DFT results

Bi2O2Se in I4/mmm was studied in DFT-PBEsol, where its a-axis length equals 3.874 angstrom, its lattice parameter c equals 12.15 angstrom, its volumetric mass density equals 9.635 g/cc, its avg. NN distance r_NN equals 2.504 angstrom, its min. Bi–1NN distance equals 2.315 angstrom and its maximum distance from Bi to its first-shell neighbors equals 2.315 angstrom. When it is measured, a = 3.88, c = 12.16 Å (tetragonal layered). MoP in P-6m2 (at 4 GPa) was studied in DFT-PBEsol, where its a-axis length equals 3.185 angstrom, its lattice parameter c equals 3.163 angstrom, its volumetric mass density equals 7.584 g/cc, its avg. NN distance r_NN equals 2.425 angstrom, its min. Mo–1NN distance equals 2.425 angstrom and its maximum distance from Mo to its first-shell neighbors equals 2.425 angstrom. When MoP (P-6m2) at ambient pressure is measured, a = 3.22, c = 3.19 Å. When MoP (hexagonal, P-6m2) at ambient pressure is measured, the density is 7.34 g/cm³ (298 K). Within DFT-PBEsol, ordered InP0.5As0.5 in P-4m2 is found to have an a-axis length of 4.228 angstrom, a lattice parameter c of 5.977 angstrom, a volumetric mass density of 5.214 g/cc and an avg. NN distance r_NN of 2.575 angstrom. CdPbSe2 in R-3m was studied in DFT-PBEsol, where its a-axis length equals 4.156 angstrom, its lattice parameter c equals 20.26 angstrom, its volumetric mass density equals 7.851 g/cc and its avg. NN distance r_NN equals 2.888 angstrom. Within DFT-PBEsol, cubic BP is found to have an a-axis length of 4.521 angstrom, a volumetric mass density of 3.003 g/cc and an avg. NN distance r_NN of 1.958 angstrom. Experimentally, it has a = 4.54 Å (cubic) and a density of 2.9 g/cm³. 4H-Ge was studied in DFT-PBEsol, where its a-axis length equals 4.007 angstrom, its lattice parameter c equals 13.12 angstrom, its volumetric mass density equals 5.288 g/cc and its avg. NN distance r_NN equals 2.452 angstrom. As measured, it has a = 3.99, c = 13.107 Å (4-layer polytype, powder X-ray diffraction refinement). As measured, Ge (cubic, Fd-3m) has a density of 5.323 g/cm³ (298 K). Within DFT-PBEsol, AuLi3 in Fm-3m is found to have an a-axis length of 6.219 angstrom, a volumetric mass density of 6.016 g/cc and an avg. NN distance r_NN of 2.693 angstrom. Experimentally, it has a = 6.302 Å (Fe3Al type (D0_3)). magnesite (MgCO3) in R-3c was studied in DFT-PBEsol, where its a-axis length equals 4.648 angstrom, its lattice parameter c equals 14.88 angstrom, its volumetric mass density equals 3.016 g/cc and its avg. NN distance r_NN equals 1.454 angstrom. Experimentally, it has a = 4.663, c = 15.015 Å (magnesite) and a density of 3 g/cm³ (magnesite). Ti3MoAl2N2 in P3m1 was studied in DFT-PBEsol, where its a-axis length equals 2.967 angstrom, its lattice parameter c equals 13.47 angstrom, its volumetric mass density equals 5.199 g/cc and its avg. NN distance r_NN equals 2.243 angstrom. Within DFT-PBEsol, zinc-blende Sn0.5Ge0.5 is found to have an a-axis length of 6.109 angstrom, a volumetric mass density of 5.574 g/cc and an avg. NN distance r_NN of 2.645 angstrom. Within DFT-PBEsol, B19 PtMo (+2.25% (010) biaxial strain) is found to have an a-axis length of 4.554 angstrom, a b-axis length of 2.689 angstrom, a lattice parameter c of 5.023 angstrom, a volumetric mass density of 15.71 g/cc, an avg. NN distance r_NN of 2.689 angstrom and a min. Pt–1NN distance of 2.689 angstrom. Experiment gives PtMo (Pmma) a = 4.475, b = 2.729, c = 4.914 Å (on the paper's own axes). Experiment gives unstrained PtMo (phase not stated) a density of 15.7 g/cm³ (approximate). Within DFT-PBEsol, rock-salt TaC (under an applied pressure of 4 GPa) is found to have an a-axis length of 4.422 angstrom, a volumetric mass density of 14.82 g/cc, an avg. NN distance r_NN of 2.211 angstrom, a min. Ta–1NN distance of 2.211 angstrom, a maximum distance from Ta to its first-shell neighbors of 2.211 angstrom and a volume strain ε_V of -1.126 %. Experiment gives TaC (NaCl type, Fm-3m) at ambient pressure a = 4.454 Å (powder, 300 K, X-ray diffraction). Experiment gives TaC (fcc, Fm-3m) at ambient pressure a density of 14.5 g/cm³. Within DFT-PBEsol, In2Au in Fm-3m (under an applied pressure of 2 GPa) is found to have an a-axis length of 6.476 angstrom, a volumetric mass density of 10.43 g/cc, an avg. NN distance r_NN of 2.804 angstrom, a min. In–1NN distance of 2.804 angstrom, a maximum distance from In to its first-shell neighbors of 2.804 angstrom and a volume strain ε_V of -2.622 %. Measurements on In2Au (C1 (fluorite or antifluorite type), Fm-3m) at ambient pressure find a = 6.5 Å. Measurements on In2Au (Fm-3m) at ambient pressure find a density of 10.3 g/cm³. LiC in Immm was studied in DFT-PBEsol, where its a-axis length equals 3.572 angstrom, its b-axis length equals 4.806 angstrom, its lattice parameter c equals 5.303 angstrom, its volumetric mass density equals 1.383 g/cc, its avg. NN distance r_NN equals 1.718 angstrom and its min. C–1NN distance equals 1.259 angstrom. As measured, it has a = 3.652, b = 4.831, c = 5.434 Å (diffraction, on the paper's own axes) and a density of 1.3 g/cm³ (orthorhombic). Within DFT-PBEsol, Cu3Au-type SnPt3 is found to have an a-axis length of 4.006 angstrom, a volumetric mass density of 18.19 g/cc and an avg. NN distance r_NN of 2.832 angstrom. When it is measured, a = 4.01 Å (L1_2, 298 K). hexagonal La2O2S (+1.6% (0001) biaxial strain) was studied in DFT-r2SCAN, where its a-axis length equals 4.119 angstrom, its lattice parameter c equals 6.860 angstrom, its volumetric mass density equals 5.631 g/cc, its avg. NN distance r_NN equals 2.516 angstrom, its min. La–1NN distance equals 2.380 angstrom and its maximum distance from La to its first-shell neighbors equals 2.459 angstrom. In the lab, unstrained La2O2S (hexagonal, P-3m1) shows a = 4.045 Å and a density of 5.81 g/cm³. Li2O in Fm-3m was studied in DFT-PBEsol, where its a-axis length equals 4.586 angstrom, its volumetric mass density equals 2.058 g/cc, its avg. NN distance r_NN equals 1.986 angstrom, its min. Li–1NN distance equals 1.986 angstrom and its maximum distance from Li to its first-shell neighbors equals 1.986 angstrom. When it is measured, a = 4.628 Å (antifluorite) and the density is 2 g/cm³ (293 K). Nb2C in P-3m1 (under an applied pressure of 3 GPa) was studied in DFT-PBEsol, where its a-axis length equals 3.097 angstrom, its lattice parameter c equals 4.925 angstrom, its volumetric mass density equals 8.027 g/cc, its avg. NN distance r_NN equals 2.174 angstrom, its min. Nb–1NN distance equals 2.174 angstrom and its maximum distance from Nb to its first-shell neighbors equals 2.174 angstrom. Experiment gives Nb2C (Mo2C type, P-3m1) at ambient pressure a density of 7.86 g/cm³ (pycnometer). Experiment gives Nb2C (Mo2C type, pseudohexagonal, P-3m1) at ambient pressure a = 3.128, c = 4.974 Å. Within DFT-PBEsol, ZnSiN2 in R3m is found to have an a-axis length of 3.056 angstrom, a lattice parameter c of 15.48 angstrom, a volumetric mass density of 4.835 g/cc, an avg. NN distance r_NN of 1.777 angstrom, a min. N–1NN distance of 1.653 angstrom and a maximum distance from N to its first-shell neighbors of 2.090 angstrom. Within DFT-PBEsol, InGaN2 in P-4m2 is found to have an a-axis length of 3.335 angstrom, a lattice parameter c of 4.777 angstrom, a volumetric mass density of 6.644 g/cc and an avg. NN distance r_NN of 2.014 angstrom. anti-CdI2-type Ti2O was studied in DFT-PBEsol, where its a-axis length equals 2.953 angstrom, its lattice parameter c equals 4.723 angstrom, its volumetric mass density equals 5.201 g/cc and its avg. NN distance r_NN equals 2.108 angstrom. In experiments on it, a = 2.959 Å (anti-CdI2 type, 298 K) and the density is 5 g/cm³ (hexagonal, X-ray density). β-SnTe was studied in DFT-PBEsol, where its a-axis length equals 6.286 angstrom, its volumetric mass density equals 6.586 g/cc, its avg. NN distance r_NN equals 3.143 angstrom, its min. Sn–1NN distance equals 3.143 angstrom and its maximum distance from Sn to its first-shell neighbors equals 3.143 angstrom. Measurements on it find a = 6.28 Å (cubic) and a density of 6.478 g/cm³. A7 Sb (-1% (0001) biaxial strain) was studied in DFT-PBEsol, where its a-axis length equals 4.279 angstrom, its lattice parameter c equals 11.19 angstrom, its volumetric mass density equals 6.835 g/cc, its avg. NN distance r_NN equals 2.913 angstrom, its min. Sb–1NN distance equals 2.913 angstrom and its maximum distance from Sb to its first-shell neighbors equals 3.300 angstrom. When unstrained Sb (grey, rhombohedral, R-3m) is measured, a = 4.308 Å. When unstrained Sb (trigonal, R-3m) is measured, the density is 6.691 g/cm³ (single crystal, 298 K). B2NP in P3m1 was studied in DFT-r2SCAN, where its a-axis length equals 2.890 angstrom, its lattice parameter c equals 4.857 angstrom, its volumetric mass density equals 3.147 g/cc, its avg. NN distance r_NN equals 1.697 angstrom, its min. N–1NN distance equals 1.601 angstrom and its maximum distance from N to its first-shell neighbors equals 1.741 angstrom. Within DFT-PBEsol, C54-TiSi2 (under an applied pressure of 12 GPa) is found to have an a-axis length of 4.647 angstrom, a b-axis length of 7.961 angstrom, a lattice parameter c of 8.354 angstrom, a volumetric mass density of 4.472 g/cc, an avg. NN distance r_NN of 2.475 angstrom and a min. Ti–1NN distance of 2.486 angstrom. Measurements on TiSi2 (Fddd) find a = 4.8, b = 8.27, c = 8.55 Å (quoted from Rosenkranz and Frommeyer, on the paper's own axes). Measurements on TiSi2 (Fddd) at ambient pressure find a density of 4.043 g/cm³. tetragonal TiPbO3 in P4mm (-1.6% (001) biaxial strain) was studied in DFT-PBEsol, where its a-axis length equals 3.799 angstrom, its lattice parameter c equals 4.500 angstrom, its volumetric mass density equals 7.747 g/cc, its avg. NN distance r_NN equals 1.978 angstrom, its min. Ti–1NN distance equals 1.751 angstrom and its maximum distance from Ti to its first-shell neighbors equals 1.957 angstrom. As measured, unstrained TiPbO3 (macedonite, tetragonal perovskite, P4mm) has a density of 7.82 g/cm³. As measured, unstrained TiPbO3 (P4mm) has a = 3.901, c = 4.15 Å (300 K, synchrotron powder XRD). MgZnTe2 in P-4m2 was studied in DFT-PBEsol, where its a-axis length equals 4.398 angstrom, its lattice parameter c equals 6.317 angstrom, its volumetric mass density equals 4.687 g/cc, its avg. NN distance r_NN equals 2.679 angstrom, its min. Mg–1NN distance equals 2.768 angstrom and its maximum distance from Mg to its first-shell neighbors equals 2.768 angstrom. Within DFT-PBEsol, α-Ti in P63/mmc is found to have an a-axis length of 2.902 angstrom, a lattice parameter c of 4.586 angstrom, a volumetric mass density of 4.752 g/cc, an avg. NN distance r_NN of 2.840 angstrom, a min. Ti–1NN distance of 2.840 angstrom and a maximum distance from Ti to its first-shell neighbors of 2.902 angstrom. When it is measured, a = 2.95, c = 4.72 Å and the density is 4.5 g/cm³ (wire). VMoC2 in P-3m1 was studied in DFT-PBEsol, where its a-axis length equals 2.866 angstrom, its lattice parameter c equals 5.449 angstrom, its volumetric mass density equals 7.321 g/cc and its avg. NN distance r_NN equals 2.124 angstrom. Sn2CuAu in P-3m1 was studied in DFT-PBEsol, where its a-axis length equals 4.231 angstrom, its lattice parameter c equals 5.233 angstrom, its volumetric mass density equals 10.19 g/cc and its avg. NN distance r_NN equals 2.667 angstrom. Measurements on it find a = 4.26, c = 5.269 Å (single crystal, X-ray diffraction). B6P in R-3m (+2.4% (0001) biaxial strain) was studied in DFT-PBEsol, where its a-axis length equals 6.113 angstrom, its lattice parameter c equals 11.68 angstrom, its volumetric mass density equals 2.526 g/cc, its avg. NN distance r_NN equals 1.786 angstrom, its min. B–1NN distance equals 1.748 angstrom and its maximum distance from B to its first-shell neighbors equals 1.957 angstrom. Experimentally, unstrained B6P (boron carbide type, R-3m) has a density of 2.597 g/cm³ (300 K, X-ray). Experimentally, unstrained B6P (rhombohedral, R-3m) has a = 5.984, c = 11.85 Å (hexagonal axes). Within DFT-PBEsol, zincite (ZnO) (+2% (0001) biaxial strain) is found to have an a-axis length of 3.296 angstrom, a lattice parameter c of 5.104 angstrom, a volumetric mass density of 5.628 g/cc, an avg. NN distance r_NN of 1.984 angstrom, a min. Zn–1NN distance of 1.984 angstrom and a maximum distance from Zn to its first-shell neighbors of 1.990 angstrom. Experiment gives unstrained ZnO (wurtzite, P63mc) a = 3.249, c = 5.207 Å (300 K). Experiment gives unstrained ZnO (zincite, P63mc) a density of 5.68 g/cm³ (from specific gravity).